First-principles data

## ordered Hf0.5Zr0.5O2 (space group Pmmn, orthorhombic), (100) surface, 3.5 Å thick film
PBE0@PBE results
calculated smallest direct gap: 6.310 eV

## Na1 Nb1 O2 (space group P6_3/mmc, hexagonal)
PBE0@PBE results
calculated smallest direct gap: 3.019 eV

## Ge2 N4 Si1 (space group P2_1/m, monoclinic), (010) surface, 7.6 Å thick film
HSE06@PBE results
calculated smallest direct gap: 2.173 eV

## GeSnO4 (space group Cmmm), (100) surface, 9.8 Å film
HSE06@PBE results
calculated smallest direct gap: 1.946 eV

## C4 Si3 Ti1 (space group P3m1, trigonal), (11-20) surface, 6.3 Å thick film
HSE06 results
calculated smallest direct gap: 1.980 eV

## Janus SnSSe (space group P3m1), sheet, 1 layer
r2SCAN results
calculated smallest direct gap: 1.686 eV

## ordered In0.5Ga0.5N (space group Cm, monoclinic), (010) surface, 5.1 Å thick film
r2SCAN results
calculated smallest direct gap: 0.828 eV
lab value: In0.5Ga0.5N (alloy, wurtzite, P63mc): band gap 1.75 eV (film, 295 K, optical absorption)

## GeSi5 (space group P3m1), (11-20) surface, 3.9 Å film, hydrogen-capped
PBEsol results
calculated smallest direct gap: 2.040 eV

## Al1 As3 Ga1 In1 (space group Cm, monoclinic), (010) surface, 4.2 Å thick film
HSE06@PBE results
calculated smallest direct gap: 2.464 eV

## antifluorite Rb2S (space group Fm-3m), (111) surface, 9.0 Å film
r2SCAN results
calculated smallest direct gap: 2.374 eV

## ordered Hf0.75Zr0.25Se2 (space group C2/m, monoclinic)
PBE0@PBE results
calculated smallest direct gap: 2.077 eV

## BaZnF4 (space group Cmc21), (110) surface, 12.1 Å film
PBE0@PBE results
calculated smallest direct gap: 7.774 eV

## CaC2-II, (010) surface, 4.1 Å thick film
PBEsol results
calculated smallest direct gap: 3.380 eV

## Se1 Sn3 Te2 (space group P-3m1, trigonal), (11-20) surface, 4.5 Å thick film
HSE06 results
calculated smallest direct gap: 1.587 eV

## Cr1 Mo1 O5 S1 (space group Pm, monoclinic)
HSEsol results
calculated smallest direct gap: 2.218 eV

## θ-Al2O3 (space group C2/m), (001) surface, 16.5 Å film
LDA results
calculated smallest direct gap: 2.646 eV
lab value: bulk Al2O3 (α, R-3c): band gap 8.7 eV (single crystal)